formula, symmetry, system, method, remark, net magnetization [μ_B/atom], measured
PuGe3, Pm-3m, "(111) surface, 7.2 Å film", PBEsol+D3(BJ), not the ground state, 1.33, -
(10-10)-oriented D019 Fe3Ga surface, -, thickness t = 4.4 Å, hybrid DFT (HSE06), -, 1.99, -
(110)-oriented Sc4AgCu surface, P4/mmm, thickness t = 6.9 Å, DFT-PBEsol, -, 0.00, -
Na4NiPdCr2F14, C2/m, -, LDA+U, "doubtful: a missing or small moment may come from starting with too little spin, or none", 0.27, -
CrAl3, -, "slab cut parallel to the (0001) plane, approximately 9 Å thick, with Ga on the outermost Al sites", HSE12s, -, 0.88, -
FeGa2Al6, P-62m, "(10-10) surface, 12.1 Å film", MS-B86bl, -, 0.12, -
MnAsSe, P21/c, -, DFT (LDA), -, 0.30, -
Y2FeAl5Ga, I4mm, -, DFT (LDA), doubtful, 0.06, -
Heusler MnFe2Si, -, -, DFT-PBEsol, -, 0.75, saturation moment per atom 0.575 μB (saturation magnetization)
(11-20)-oriented LaCo2 surface, P6/mmm, thickness t = 9.7 Å, DFT (r2SCAN), -, 0.81, -
CoRuNi4Cu6, Cm, -, DFT-PBEsol, doubtful, 0.18, -
HoMn2Si2, I4/mmm, -, PBEsol+SOC, -, 1.41, "saturation moment per atom 1.33 μB (ThCr2Si2 type, powder, 4.2 K, at 20 kOe, Faraday method)"
EuIr2Si2, I4/mmm, -, PBEsol+SOC, -, 1.33, -
(110)-oriented CoPd4Al5 surface, P4/mmm, thickness t = 8.5 Å, DFT-PBEsol, -, 0.03, -
PrCuSb2, P4/nmm, -, hybrid DFT (HSE06), -, 0.49, "saturation moment per atom 0.35 μB (layered tetragonal, single crystal, in a saturating field, along c, 3 K, SQUID magnetisation)"
MnFeAl2, Fm-3m, -, hybrid DFT (HSE06), -, 1.45, "MnFeAl2 (alloy, Pm-3m): saturation moment per atom 0.4725 μB (5 K, vibrating sample magnetometry)"